Simulation summary

AlNiIrNb (P4₂/mmc) | PET-OMat-S (machine-learned potential) (remark: without LO-TO splitting) | highest phonon wavenumber at q = 0 (without LO–TO splitting) 353 cm-1
Hg₄SSe₃ (P3m1), same cell size and shape as Cd₄SSe₃ | DFT-PBEsol | C44 10.69 GPa | isotropic Poisson ratio (VRH) 0.402 | speed of sound (longitudinal, polycrystalline) 3.086 km/s | isotropic aggregate VS 1.248 km/s | elastic Debye temperature θD 139.6 K
Cd3Hg2S4Se (I-4m2) | DFT-r2SCAN | heat of formation -0.56 eV atom⁻¹
NiLuC₂ (P4/nmm) | DFT-HSE06 | near-Fermi-level density of states (DOS, window half-width ≈ 0.2 eV) 0.291 states/eV per atom
CaLaAuSSe2 (Cmcm), at 4 GPa | DFT-r2SCAN | maximum first-shell bond length around gold 2.582 Å | relative volume variation -6.183 %
ZrS₃ (Cmcm), pressure: 4.5 GPa | GFN1-xTB (tight binding) (remark: doubtful: it relaxed to a cell whose proportions differ from the given one's by over 8%) | electron effective mass 0.33 m_e
Fe₂Ba₂OSe₂F₂ (I4/mmm) | DFT-r2SCAN | volume per atom 19.1 Å³/atom; vs experiment: volume = 19.08 Å³/atom (293 K, diffraction)
Rb3SiTe3 (C2/m) | DFT-PBEsol | volume per atom 39.9 Å³/atom
Pt₆Rh₂CoSc₃ (C2/m), -3.6% biaxial (001) strain at constant perpendicular cell length | BEEF-vdW | net spin moment 0.15 μB per atom
Ni₂Nb (Immm), under +2.4% shear between [001] and [100] | SOGGA | near-Fermi-level density of states (DOS, window half-width ≈ 0.2 eV) 0.722 states/eV per atom | avg. Fermi velocity vF 3.979 10⁵ m/s | elastic strain energy 1.210 meV atom⁻¹ | tangential stress 1.242 GPa
Au₆PtAg (I4/mmm), +2.25% biaxial (110) strain at constant perpendicular cell length | OFR2 (remark: doubtful) | near-Fermi-level density of states (DOS, window half-width ≈ 0.2 eV) 0.315 states/eV per atom
BaPtN (P42/mmc) | DFT (LDA) | C33 141.7 GPa | C44 37.55 GPa | isotropic Poisson ratio (VRH) 0.312 | speed of sound (longitudinal, polycrystalline) 4.362 km/s | isotropic aggregate VS 2.280 km/s | elastic Debye temperature θD 279.6 K
Ti₂Hf₃Se₉Te (P3m1) | rev-vdW-DF2 | near-Fermi-level density of states (DOS, window half-width ≈ 0.4 eV) 0.265 states/eV per atom
PbBeNa₂P₂ (P3m1) | N12 (remark: doubtful) | relative permittivity εr (electronic contribution, averaged over directions) 10.44 | long-wavelength refractive index n∞ averaged over polarisation directions 3.231
Ga₈P₄As₃Sb (P3m1), +2% uniaxial deformation along [112̄0] | optPBE-vdW | volume per atom 23.5 Å³/atom
C4H8N10S8 (P-1) | HSE06+D3(BJ) | theoretical direct gap Eg,dir 2.026 eV | isotropic shear modulus μ (Hill approximation) 7.41 GPa | Young's modulus E in the Hill approximation 19.37 GPa | isotropic Poisson ratio (VRH) 0.307